Simulation summary

Q: What does r2SCAN give for Ir2In2B (space group Immm)?
A: The elastic constant C44 is 41.7 GPa, the elastic constant C55 is 62.2 GPa and the elastic constant C66 is 80.3 GPa.

Task: estimate the r²SCAN+U result for BaMgCoF6 (space group C2/c).
Answer: magnitude of C_Q(Mg) 0.449 MHz, highest NQR transition frequency for Mg 0.122 MHz, principal component of the electric field gradient at the cobalt site 9.26 ×10²¹ V/m², cobalt electric field gradient (EFG) asymmetry parameter 0.01, magnitude of C_Q(Co) 94.1 MHz and highest NQR transition frequency for Co 20.2 MHz

Q: What does r²SCAN+rVV10 give for InSe (space group Pnnm)?
A: The K_0 is 32 GPa.
In experiments on InSe (3-layer polytype, R3m), the bulk modulus is 35 GPa (ultrasonic measurement).

Q: What does r²SCAN+rVV10 give for TbYNBr3 (space group C2/m)?
A: The effective mass of electrons is 1.40 m₀.

Q: What does r²SCAN shifted to the HSE06 gap give for SrLa2F8 (space group Cm)?
A: The refractive index at 28° from [001] at a wavelength of 589 nm is 1.52, the refractive index at 589 nm for light polarized at 13° to a is 1.55 and the RI at 589 nm (along b) is 1.56.

Q: What does r2SCAN give for Ba2CuGe2Si (space group Fmmm)?
A: The principal component of the electric field gradient at the copper site is 6.62 ×10²¹ V/m², the copper electric field gradient (EFG) asymmetry parameter is 0.17, the magnitude of C_Q(Cu) is 35.2 MHz, the highest NQR transition frequency for Cu is 17.7 MHz, the principal component of the electric field gradient at the germanium site is 6.53 ×10²¹ V/m² and the germanium electric field gradient (EFG) asymmetry parameter is 0.24.

Q: What does r2SCAN give for La2Ni3RhSi4 (space group P-4m2)?
A: The elastic constant C11 is 234 GPa, the elastic constant C12 is 69.1 GPa, the elastic constant C13 is 102 GPa, the elastic constant C33 is 185 GPa, the elastic constant C44 is 97.0 GPa and the elastic constant C66 is 47.9 GPa.

Q: What does r2SCAN give for CaAcZnGa (space group F-43m)?
A: The per-atom electron population of the occupied Ga(4s) states is 1.3, the occupied Ga 4s band center relative to the Fermi level is -5.87 eV, the per-atom electron population of the occupied Ga(4p) states is 2.6 and the occupied Ga 4p band center relative to the Fermi level is -1.46 eV.

Task: estimate the r2SCAN result for Sr5Ca2Sn3N2 (space group Cmmm) (remark: metallic, and in good metals electrons carry most of the heat).
Answer: Pugh ratio (K/G) 1.27, longitudinal acoustic velocity 4.42 km s⁻¹, transverse speed of sound 2.74 km s⁻¹, average sound velocity 3.02 km s⁻¹, θ_D 298 K and minimum lattice thermal conductivity 0.60 W/(m·K)

Task: estimate the r2SCAN result for SiO2 (space group C2/m).
Answer: per-atom electron population of the occupied Si(3p) states 0.9, centre of gravity of the occupied Si 3p states with respect to the top of the valence band -4.50 eV, per-atom electron population of the occupied O(2p) states 5.2 and centre of gravity of the occupied O 2p states with respect to the top of the valence band -2.64 eV

Q: What does r2SCAN give for NiIrSe6 (space group P-1)?
A: The average partial charge on nickel by Bader partitioning is 0.40 e, the average partial charge on iridium by Bader partitioning is 0.26 e and the average partial charge on selenium by Bader partitioning is -0.11 e.

Task: estimate the r2SCAN result for TlNiPaS3 (space group Cmcm).
Answer: hull distance 0.0 meV per atom, cohesive energy 4.93 eV/atom, mass per unit volume 7.07 g/cm3 and spin-orbit-corrected formation energy per atom -1.249 eV/atom